{"compound": "Pt3Ag2IrMo2", "space_group": "Pmm2, No. 25", "system": "-3% [001] uniaxial strain, lateral dimensions fixed", "method": "HSE06", "calculated band gap [eV]": 0.0}
{"compound": "TaBa2O4", "space_group": "I4/mmm, No. 139", "method": "HSE06", "volume [Å³/atom]": 16}
{"compound": "Ca7Bi3O2", "space_group": "I4/mmm", "system": "+2.4% biaxial strain in the (001) plane", "method": "r2SCAN", "strain normal to the (001) plane [%]": -3.459}
{"compound": "FeIr4Mg3", "space_group": "P4/mmm", "method": "r2SCAN", "transverse speed of sound in a polycrystal [km/s]": 2.640, "elastic Debye temperature [K]": 360.7}
{"compound": "thortveitite-type manganese pyroarsenate", "system": "antiferromagnetic order between adjacent (100) planes", "method": "PBEsol", "volume [Å³/atom]": 13, "measured": "Mn2As2O7 (C2/m): volume = 12.57 Å³/atom (295 K, diffraction)"}
{"compound": "C3H5N9", "space_group": "P-1, No. 2", "system": "biaxial ε_∥ = +3%, (001) plane", "method": "r2SCAN+D3(BJ)", "remark": "doubtful: the cell isn't fully relaxed", "electron effective mass [m_e]": 2.42}
{"compound": "AlIn2Se3", "space_group": "P1", "system": "+3.6% uniaxial strain along [010], other dimensions held", "method": "MVS", "calculated band gap [eV]": 1.8}
{"compound": "TaFeSr2O6", "space_group": "P4/mmm, No. 123", "system": "under biaxial strain of +3% in the (001) plane, other dimensions fixed", "method": "PBEsol", "magnetic moment [μB/atom]": 0.4}
{"compound": "Pt5Hf3", "space_group": "Pbam, No. 55", "method": "r2SCAN", "shear modulus (Hill average) [GPa]": 40.67, "Young's modulus (Hill average) [GPa]": 114.6, "Poisson's ratio (Hill average)": 0.408, "longitudinal speed of sound in a polycrystal [km/s]": 3.822, "transverse speed of sound in a polycrystal [km/s]": 1.504, "elastic Debye temperature [K]": 195.7}
{"compound": "Sc2CF2", "space_group": "R-3m, No. 166", "method": "LDA", "calculated band gap [eV]": 0.9}
{"compound": "NbHfSe4", "space_group": "P-3m1, No. 164", "method": "vdW-DF3-opt2", "density of states within about 0.4 eV of the Fermi level [states/eV per atom]": 0.388}
{"compound": "AlCa2SbO6", "space_group": "Fm-3m, No. 225", "method": "PBEsol", "formation energy [eV/atom]": -2.6}
{"compound": "Ga2B4N3P3", "space_group": "P3m1", "method": "GAM", "calculated band gap [eV]": 0.0}
{"compound": "K3NbO4", "space_group": "I-42m", "method": "PBEsol", "shear modulus (Hill average) [GPa]": 11.03, "Young's modulus (Hill average) [GPa]": 29.93, "elastic constant C11 [GPa]": 46.64, "elastic constant C12 [GPa]": 27.44, "elastic constant C13 [GPa]": 30.28}
{"compound": "Ba2YFe3O8", "space_group": "P4/mmm", "system": "-0.75% biaxial strain in the (100) plane", "method": "HSE06", "largest spin moment on one atom [μB]": 4.253, "measured": "unstrained Ba2YFe3O8 (P4/mmm): ordered moment = 3.8 μB (for Fe, 10 K, neutron diffraction)"}
{"compound": "Hg2Cd3Se2Te3", "space_group": "Cm, No. 8", "method": "r2SCAN", "calculated band gap [eV]": 0.0}
{"compound": "Al4Rh4Ir4In3Cd", "space_group": "P-43m, No. 215", "method": "SevenNet-0 (machine-learned potential)", "volume [Å³/atom]": 15}
{"compound": "Al4Pt5PdCe2", "space_group": "Cmmm, No. 65", "method": "r2SCAN", "remark": "doubtful", "formation energy [eV/atom]": -1.1}
{"compound": "In2Sc3Ga2N7", "space_group": "I4mm", "method": "HSE06", "calculated smallest direct gap [eV]": 1.544}
{"compound": "KTlO", "space_group": "C2/m", "system": "-1.2% uniaxial strain along [010]", "method": "mBJ", "electron effective mass [m_e]": 0.49}
{"compound": "Ga6As3P2Sb", "space_group": "Cm, No. 8", "method": "r2SCAN+D3(BJ)", "onset of strong absorption (10 per μm) [eV]": 1.710, "reflectance at 589 nm [%]": 42.06, "refractive index at 589 nm": 4.378, "extinction coefficient at 589 nm": 1.141, "refractive index at 193 nm": 1.216, "extinction coefficient at 193 nm": 2.591}
{"compound": "AgCu2", "space_group": "I4/mmm, No. 139", "system": "using the Pd2Ag cell parameters", "method": "PBEsol", "bulk modulus [GPa]": 61}
{"compound": "Al2Cu3Pt2", "space_group": "R3m, No. 160", "method": "PBEsol", "calculated band gap [eV]": 0.0}
{"compound": "Pb3Co8Mn4Si", "space_group": "R-3m, No. 166", "method": "PET-OMat-S (machine-learned potential)", "lowest optical phonon at the zone centre (negative if imaginary) [cm⁻¹]": 54.19}